First-principles data

GGA-PBEsol run on Sb4Te3 (R-3m), -1.5% uniaxial strain along [11-20] finished: mean atomic volume = 30.8 Å³ per atom
vdW-DF3-opt2 run on CoGe₂ (I4/mcm) finished: mean atomic volume = 13.6 Å³ per atom
r²SCAN run on In₂CuNaSe₄ (C2) finished: 50th-percentile optical transition energy = 4.265 eV, ΔE vs. I4̄2m order = -4.315 meV atom⁻¹
PBEsol+D3(BJ) run on P₂Se₃ (P3̄m1) finished: mean atomic volume = 19.9 Å³ per atom
PET-OMat-S+D3(BJ) (machine-learned potential) run on VAg₃SSe₃ (R3m) finished: lowest zone-center optical phonon frequency (negative if imaginary) = 25.06 cm^-1
SevenNet-l3i5 (machine-learned potential) run on Nb, ε = -3% along [001], all other strain components zero finished: strain energy per atom = 12.40 meV atom⁻¹, uniaxial stress (+ tensile, − compressive) = -7.404 GPa
mBEEF run on Mg4Ce2PtCu (Amm2), +2.25% shear strain between [100] and [010] finished: N(E) within ~0.2 eV of EF = 0.746 states/eV per atom, spin polarization around the Fermi energy = 36.84 %, largest on-site spin moment = 1.039 μB
LAK run on NiPbC₂O₆ (R3̄m), under 2.5 GPa finished: magnetic moment per atom = 0.20 Bohr magnetons per atom
PET-OMat-S (machine-learned potential) run on Pb3Si13 (R3m) finished: G_VRH = 34.91 GPa, E_Hill = 88.57 GPa, elastic tensor component C11 = 113.1 GPa, elastic tensor component C12 = 37.91 GPa, elastic tensor component C13 = 35.56 GPa, elastic tensor component C33 = 130.3 GPa
WC run on ScZrB₄ (P6/mmm) finished: N(E) within ~0.2 eV of EF = 0.246 states/eV per atom
AM05 run on Sr2SnIrO6 (C2/m) finished: N(E) within ~0.2 eV of EF = 0.589 states/eV per atom, spin polarization around the Fermi energy = -29.43 %, largest on-site spin moment = 0.367 μB
r²SCAN run on Mn₂TaP₂ (I4/mmm), cell parameters taken from ZrMn₂P₂ finished: N(E) within ~0.2 eV of EF = 0.896 states/eV per atom
GGA-PBEsol run on TaK₂Cl₆ (Fm3̄m), under biaxial strain of -0.5% in the (110) plane finished: mean atomic volume = 25.5 Å³ per atom; vs experiment: unstrained TaK2Cl6 (Fm-3m): volume = 27.72 Å³/atom (293 K, diffraction)
rev-vdW-DF2 run on LiMgPdSn (P-42m) (remark: doubtful: it includes the strain energy of another functional's geometry) finished: enthalpy of formation = -0.39 eV atom⁻¹
r²SCAN run on Ho2CN2O2 (P-3m1) finished: hole eff. mass (directional harmonic avg.) = 2.137 m_e, largest on-site spin moment = 3.903 μB
TPSSh run on NaAg3HfS4 (Imm2) (remark: doubtful: it includes the strain energy of another functional's geometry) finished: ΔE vs. P4̄3m order = 41.04 meV atom⁻¹
r²SCAN run on Ga₂Co₄Y₂La (C2/m), ε = +2.25% along [001], all other strain components zero finished: magnetic moment per atom = 0.58 Bohr magnetons per atom
GLLB-SC run on CHI₃ (P6₃), under 3 GPa finished: average electron effective mass = 0.66 m_e
optPBE-vdW run on IrBaRb₂O₄ (I4̄m2), cell parameters taken from K₂BaIrO₄ finished: largest on-site spin moment = 1.562 μB
SOGGA run on Cu₂AgNi (P2/m) finished: mean atomic volume = 12.3 Å³ per atom
evGW0@r2SCAN run on N (R3̄c), under 2 GPa finished: computed bandgap energy = 13.32 eV; vs experiment: N2 (Pa-3): optical gap = 8.5 eV (film, 6 K, VUV absorption)
WC run on ZrScGa4 (P6/mmm) finished: N(E) within ~0.2 eV of EF = 0.294 states/eV per atom
HSE06+D3(BJ) run on Hf3S2Te4 (P3m1) finished: N(E) within ~0.2 eV of EF = 0.091 states/eV per atom
r2SCAN+D3(BJ) run on Ge2H6O2S (Cmcm), -0.75% uniaxial strain along [010] finished: mean atomic volume = 13.9 Å³ per atom